First-principles data

rVV10 run on Hf1 S8 Sn3 (P-3m1, No. 164) finished: average volume per atom = 23.5 Å3/atom
DFT-PBE run on Al2 Ge2 K1 O8 Rb1 (P3, No. 143) finished: average volume per atom = 16.3 Å3/atom
DFT-PBE run on Ag8 Cs1 Y1 (C2/m, No. 12) finished: average volume per atom = 28.2 Å3/atom
GFN1-xTB (tight binding) run on Ge3 Si5 (Cm, No. 8) finished: average volume per atom = 23.8 Å3/atom
PET-OMat-S+D3(BJ) (machine-learned potential) run on Al1 In1 Sb2 (C2, No. 5) finished: average volume per atom = 31.9 Å3/atom
DFT-PBEsol run on ruthenium finished: average volume per atom = 13.5 Å3/atom; vs measured: volume 13.55 Å³/atom (diffraction)
DFT-PBE run on As1 In2 P1 (P-4m2, No. 115) finished: average volume per atom = 28.0 Å3/atom
rigid-ion Morse (force field) run on Ba4 O12 Ti3 Zr1 (Im-3m, No. 229) finished: average volume per atom = 13.3 Å3/atom